Simulation summary

- indium gallium oxide (InGa3O6) in R3: DFT (PBE) calculated direct band gap 2.321 eV [lab value: In0.5Ga1.5O3 (alloy, monoclinic beta-Ga2O3 type (dominant), C2/m): band gap = 4.55 eV (film)]
- Cd2SSe in R3m, (0001) biaxial strain, ε = +3%: HSE06@PBE calculated direct band gap 1.465 eV
- indium gallium aluminum oxide (InGa2AlO6) in Cm, (001) biaxial strain, ε = +0.5%: HSE06@PBE calculated direct band gap 4.155 eV
- tin monoxide, 2D form: hybrid DFT (HSE06) calculated direct band gap 3.074 eV
- Hf3S4Se2, 2D form, -0.5% in-plane uniaxial strain perpendicular to the shortest lattice vector: GLLB-SC calculated direct band gap 2.054 eV
- Cd2BeS3 in P3m1: PBE0@PBE calculated direct band gap 3.301 eV
- fluorite ruthenium dioxide: DFT (PBEsol) calculated direct band gap 1.054 eV
- wurtzite silicon carbide, ε = -1.5% along [11-20], all other strain components zero: PBE0@PBE calculated direct band gap 5.794 eV [lab value: unstrained SiC (3C, F-43m): smallest direct gap = 6.0 eV (298 K)]
- tungsten molybdenum telluride (WMo3Te8) in Pmm2, (010) biaxial strain, ε = -2%: HSE06@PBE calculated direct band gap 1.182 eV
- Cd6S2Se3Te in P31m: DFT (PBEsol) calculated direct band gap 0.721 eV
- strontium hafnate in Amm2: GW (G0W0 from PBE) calculated direct band gap 5.741 eV [lab value: SrHfO3 (Pnma): band gap = 6.1 eV (film, spectroscopic ellipsometry)]
- calcium sulfide in F-43m: GW (G0W0 from PBE) calculated direct band gap 5.165 eV [lab value: CaS (NaCl structure, Fm-3m): smallest direct gap = 5.34 eV (2 K, at X)]
- scandium gallium nitride (Sc4GaN5) in R-3m, lattice fixed to that of Sc4InN5: PBE0 calculated direct band gap 3.212 eV
- AlGaAs2 in P3m1: HSE06@PBE calculated direct band gap 1.468 eV
- β-yttrium disilicate in C2/m, under uniaxial strain of +0.5% in the [010] direction: PBE0@PBE calculated direct band gap 7.341 eV
- zinc blende gallium nitride: r²SCAN+D3(BJ) calculated direct band gap 2.195 eV [lab value: band gap = 3.23 eV (cubic, 300 K)]
- ScAlN2 in P3m1: GW (G0W0 from PBEsol) calculated direct band gap 4.555 eV
- 1T-HfS2 in P-3m1, -2.4% biaxial strain in the (0001) plane: DFT (r2SCAN) calculated direct band gap 1.805 eV
- ScB5N6 in P-62m, on the lattice of AlB5N6: DFT-LDA calculated direct band gap 1.990 eV
- Mo2SeTe3 in P3m1: rev-vdW-DF2 calculated direct band gap 0.486 eV
- monoclinic hafnium oxide in P2_1/c, (001) biaxial strain, ε = +0.75%: HSE06@PBE calculated direct band gap 5.952 eV [lab value: unstrained HfO2 (monoclinic, P21/c): smallest direct gap = 5.61 eV (powder, 300 K, diffuse reflectance)]
- TiMg2SiO6 in R3, at a pressure of 3 GPa: r²SCAN0 calculated direct band gap 6.265 eV
- brookite titanium dioxide, ε = -1.5% along [010], all other strain components zero: GFN1-xTB (tight binding) calculated direct band gap 2.135 eV [lab value: unstrained TiO2 (brookite, Pbca): band gap = 3.2 eV]
- tetragonal silicon disulfide in I-42d, lattice fixed to that of GeS2: hybrid DFT (HSE06) calculated direct band gap 4.117 eV